Calculated properties

CuAgZnSiTe4 (space group I-4) was studied in PBEsol, where its cell volume per atom equals 27.5 A^3/atom.
Within HSE06, Sc2Hf2BiSb (space group I4mm) is found to have a cell volume per atom of 23.2 A^3/atom.
Within rigid-ion Morse (force field), α-PbO2-type GeO2 (space group Pbcn) is found to have a cell volume per atom of 9.3 A^3/atom. Experiment gives GeO2 (P42/mnm) a volume of 9.26 Å³/atom (diffraction).
Sr2Mn2OS2F2 (space group I4/mmm) was studied in PBEsol, where its cell volume per atom equals 16.1 A^3/atom.